With DFT-r2SCAN, we obtain for NbRh in Pmma a length of lattice vector a of 4.562 angstrom, a lattice parameter b of 2.816 angstrom, a unit-cell parameter c of 4.895 angstrom, a mass density of 10.34 g/cm3, a nearest-neighbor distance averaged over all atoms of 2.737 angstrom and a Rh–neighbour distance averaged over the 12 closest atoms of 2.812 angstrom. Measurements on it find a = 4.51, b = 2.813, c = 4.808 Å (diffraction, on the paper's own axes).